At the r2SCAN level, Ni$_4$Rh$_5$Zn (P4/mmm) shows a formation energy of 0.04 eV per atom. At the MACE-MPA-0+D3(BJ) (machine-learned potential) level, La3AsOS2 (C2/m) shows a volume of 24.4 Å³ per atom. According to r2SCAN, LiAgC$_2$ (P$\bar{6}$m2) has an elastic constant C33 of 411.8 GPa, an elastic constant C44 of 2.97 GPa and a Poisson's ratio (Hill average) of 0.310. According to DD-RSH-CAM, NaGdRuH$_6$ (F$\bar{4}$3m) has a calculated band gap of 4.70 eV. At the SevenNet-l3i5 (machine-learned potential) level, Ca$_2$Y$_4$Au$_4$ZnAgIn$_6$ (Imm2) shows a formation energy of -0.65 eV per atom. At the revPBE0 level, Cd8Se3Te5 (P3m1) shows a calculated band gap of 1.84 eV. According to r2SCAN, MnMoF$_6$ (P6$_3$/mmc) has a formation energy of -2.31 eV per atom. According to HSE06+D3, HfSe$_3$ (hafnium triselenide) (P2$_1$/m) (+0.75% [010] uniaxial strain) has a calculated band gap of 1.08 eV. As measured, unstrained HfSe3 (ZrSe3 type, P21/m) has an optical gap of 1.02 eV (diffuse reflectance spectroscopy). At the BLYP level, Fe$_5$Si (P$\bar{6}$2m) (-0.5% equibiaxial strain in (0001)) shows a density of states within about 0.2 eV of the Fermi level of 1.127 states/eV per atom, a spin polarisation near the Fermi level of -46.59 % and a largest spin moment on one atom of 2.364 μB. According to SevenNet-l3i5 (machine-learned potential), Nb$_2$TaMo (Fm$\bar{3}$m) has a formation energy of -0.06 eV per atom. At the r2SCAN level, Pd$_7$Ge (Fm$\bar{3}$m) shows a volume of 14.9 Å³ per atom. According to PBEsol, NiCoGe (I4mm) has a formation energy of -0.11 eV per atom. At the PBEsol level, FePd$_2$Al$_3$ (P4/mmm) (remark: without LO-TO splitting) shows a highest zone-center phonon frequency of 362 cm⁻¹. According to PET-OMat-S (machine-learned potential), Ba3PbS4 (P4/mmm) has a formation energy of -1.69 eV per atom. According to PET-MAD-S 1.6 (machine-learned potential), TaNb$_4$W$_5$ (P4/mmm) has a bulk modulus of 166 GPa. According to PET-MAD-S 1.6 (machine-learned potential), Hg$_3$Zn$_3$SSe$_5$ (P3m1) has an elastic constant C44 of 16.64 GPa, a Poisson's ratio (Hill average) of 0.338, a longitudinal speed of sound in a polycrystal of 3.465 km/s, a transverse speed of sound in a polycrystal of 1.714 km/s and an elastic Debye temperature of 194.5 K. According to MACE-MPA-0 (machine-learned potential), AlB$_4$N$_2$P$_3$ (R3m) (remark: doubtful: it includes the strain energy of another functional's geometry) has a formation energy of -0.16 eV per atom. At the PET-MAD-S 1.6 (machine-learned potential) level, GaAlPSb (P3m1) (sheared by +3.38% between the [0001] and [11$\bar{2}$0] axes) shows a lowest optical phonon at the zone centre (negative if imaginary) of 62.53 cm⁻¹. According to TASK, La$_4$SnPbO$_{10}$ (P2/m) (uniaxially strained by +4.5% along [010], zero transverse strain) has a calculated band gap of 1.89 eV. According to PBEsol, SnGeSi$_4$N$_8$ (Pm) (+1% [100] uniaxial strain) has a volume of 11.7 Å³ per atom. At the evGW@r²SCAN level, CdZrSi2O7 (C2) (-4.5% uniaxial strain along [100]) shows a calculated smallest direct gap of 6.928 eV. According to r2SCAN, PtS (platinous sulfide) (Fm$\bar{3}$m) has a volume of 15.8 Å³ per atom. As measured, PtS (P42/mmc) has a volume of 18.36 Å³/atom (diffraction). According to PET-OMat-S (machine-learned potential), Ba$_2$Cu$_6$In (P$\bar{3}$m1) has a bulk modulus of 48 GPa. According to MACE-MPA-0 (machine-learned potential), Hf$_2$IrGe$_2$ (P4/mbm) has a volume of 17.2 Å³ per atom. At the LDA level, L21 VFe$_2$Al (-1% equibiaxial strain in (001)) shows a density of states within about 0.2 eV of the Fermi level of 0.119 states/eV per atom, an energy relative to the unstrained cell of 3.643 meV/atom and a mean in-plane stress, positive in tension of -5.429 GPa. According to r2SCAN, Hg$_2$PoTe (P4/mmm) (+3% [110] uniaxial strain) (remark: doubtful) has an energy relative to the unstrained cell of 5.078 meV/atom. According to BEEF-vdW, Fe3Pd3Pt2 (Pmmm) has a net magnetic moment of 1.35 μB per atom. According to HISS, Ti6C (P-31m) has a volume of 15.5 Å³ per atom. At the BEEF-vdW level, NbMo$_2$CrN$_4$ (P3m1) (P3m1 atomic arrangement with 4% mixed pairs) shows a density of states within about 0.4 eV of the Fermi level of 0.582 states/eV per atom and an energy relative to the P3m1 order with 9% unlike pairs of -2.285 meV/atom. At the PBEsol level, Sr3AsClBr2 (P4/mmm) shows an elastic Debye temperature of 240.0 K. At the MACE-MPA-0 (machine-learned potential) level, V$_3$In (P4/mmm) (in the unit cell of Nb$_3$In) shows a shear modulus (Hill average) of 19.96 GPa, a Young's modulus (Hill average) of 39.26 GPa, an elastic constant C11 of 18.48 GPa, an elastic constant C12 of 2.33 GPa, an elastic constant C13 of 4.73 GPa and an elastic constant C33 of 77.56 GPa. According to r²SCAN+SOC, Zn$_2$InSb$_2$ (P$\bar{3}$m1) has a formation energy of -0.04 eV per atom.